Simulation summary

| Compound | Symmetry | Functional | Remark | Result | expt. |
|---|---|---|---|---|---|
| Ni2In-type CaH2 | P63/mmc | r2SCAN | - | atomic volume 11.1 Å³/atom | CaH2 (Pnma): volume 12.25 Å³/atom (150 K, diffraction) |
| tetragonal Al₃CuLa | I4mm | r2SCAN | - | magnetic moment 0.00 μB/atom | - |
| Ho2IrPt | P4/mmm | r2SCAN | 4f moments left out; the magnetic order is undecided | magnetic moment 0.00 μB/atom | - |
| monoclinic Ga₂S₄Zn | P2₁/m | HSE06 | - | calculated band-gap energy 2.50 eV | - |